Calculated properties

ScGaAl (space group Pmma) was studied in hybrid DFT (HSE06) (remark: without LO-TO splitting), where its highest optical phonon frequency at Γ equals 421 cm-1.
Within PBEsol+SOC, barium aluminum sulfide (space group I422) (remark: without LO-TO splitting) is found to have a highest optical phonon frequency at Γ of 505 cm-1.
TiTaB2 (space group Amm2) was studied in DFT (PBEsol) (remark: without LO-TO splitting), where its highest optical phonon frequency at Γ equals 708 cm-1.
Within PET-OMAD-S (machine-learned potential), HgAg2SiS4 (space group I-42m) (remark: without LO-TO splitting) is found to have a highest optical phonon frequency at Γ of 495 cm-1.
Within SevenNet-0 (machine-learned potential), HfTaNbC3 (space group Imm2) (-0.5% uniaxial strain along [100]) (remark: without LO-TO splitting) is found to have a highest optical phonon frequency at Γ of 570 cm-1.
Mg3Sn2Te5 (space group C2/m) was studied in DFT (r2SCAN) (remark: without LO-TO splitting), where its highest optical phonon frequency at Γ equals 206 cm-1.
Within DFT (r2SCAN), ordered HgSe0.8Te0.2 (space group R3m) (at the lattice parameters of Cd5Se4Te) (remark: without LO-TO splitting) is found to have a highest optical phonon frequency at Γ of 178 cm-1.
Within DFT (PBEsol), Ti6PdPt (space group Pm-3) (ε_biax = +2.25% in the (110) plane) (remark: without LO-TO splitting) is found to have a highest optical phonon frequency at Γ of 299 cm-1.
Within DFT (PBEsol), chalcopyrite CdGeP2 (space group I-42d) (remark: without LO-TO splitting) is found to have a highest optical phonon frequency at Γ of 378 cm-1.
MnAl2 (space group P4/mmm) (at the lattice parameters of MnGa2) was studied in DFT-LDA (remark: without LO-TO splitting), where its highest optical phonon frequency at Γ equals 411 cm-1.
Within DFT (PBEsol), Zr2MoPd (space group Fm-3m) (remark: without LO-TO splitting) is found to have a highest optical phonon frequency at Γ of 201 cm-1.
CdI2-type silicon(IV) sulfide was studied in optB88-vdW (remark: without LO-TO splitting), where its highest optical phonon frequency at Γ equals 557 cm-1. When SiS2 (bulk chain structure of edge-sharing tetrahedra, Ibam) is measured, the highest zone-centre phonon is 630 cm⁻¹ (Raman).